Computed values

Q: What does DFT-r2SCAN give for B2C2Lu (P4/mbm)?
A: The volume is 9.7 Å³/atom.
When B2C2Lu (P4/mbm) is measured, the volume is 9.76 Å³/atom (diffraction).

Task: estimate the DFT-PBEsol result for chalcopyrite CuGaSe2 (+2.25% biaxial strain in the (110) plane, other dimensions held) (remark: without LO-TO splitting).
Answer: top optical phonon 228 cm-1
Experiment gives unstrained CuGaSe2 (chalcopyrite, I-42d) a highest zone-centre phonon of 273 cm⁻¹ (single crystal, E mode, Raman).

Q: What does HSE12 give for B2CIr2Y (I4/mmm)?
A: The density of states within about 0.2 eV of the Fermi level is 0.249 states/eV per atom.

Task: estimate the DFT-HSE06 result for KHI2 (I4/mcm).
Answer: theoretical smallest direct gap 4.698 eV, hole mass (harmonic mean over directions) 0.793 m_e, shear modulus (Hill average) 4.79 GPa, Young's modulus (Hill average) 12.23 GPa, elastic constant C11 18.33 GPa and elastic constant C12 10.68 GPa

Task: estimate the GW (G0W0 from r2SCAN) result for CdMg2O4Zn (P-4m2) (at 6 GPa).
Answer: theoretical smallest direct gap 3.396 eV

Task: estimate the DFT-HSE06 result for MgN2Th (Pmmn).
Answer: energy of formation -1.28 eV/atom

Q: What does DFT-PBEsol give for BaMgPO4F (C2/c)?
A: The energy of formation is -2.99 eV/atom.

Task: estimate the DFT-HSE06 result for NaRbTeSe (P3m1).
Answer: density 3.442 g/cm³, mean distance to the nearest neighbour 2.982 Å, lattice constant a 5.439 Å, lattice constant c 5.933 Å and mean distance from the Na site to its 12 nearest neighbours 3.942 Å

Task: estimate the DFT-PBEsol result for CsH2P (Cm).
Answer: mean electron mass 0.82 m_e

Q: What does DFT-r2SCAN give for Al2N5Sc3 (Immm) (remark: without LO-TO splitting)?
A: The top optical phonon is 728 cm-1.

Task: estimate the DFT-HSE06 result for Mg3Co2Ga (P4/mmm) (remark: doubtful: it relaxed to a cell whose proportions differ from the given one's by over 8%).
Answer: bulk modulus 59 GPa

Q: What does PBEsol+D3(BJ)-ATM give for Cl4Cs2I2Sn (I4/mmm)?
A: The bulk modulus is 17 GPa.

Task: estimate the PET-MAD-S 1.6 (machine-learned potential) result for BaF6Fr2Sr (Fm-3m) (+2% biaxial strain in the (111) plane).
Answer: volume 24.5 Å³/atom

Q: What does PET-MAD-S 1.6 (machine-learned potential) give for BaLiCuSi (R3m)?
A: The energy of formation is -0.35 eV/atom.

Task: estimate the DFT-r2SCAN result for AlCTaZr (Cm).
Answer: volume 15.7 Å³/atom

Task: estimate the DFT-HSE06 result for Ga3S3Sb (Cm).
Answer: volume 25.5 Å³/atom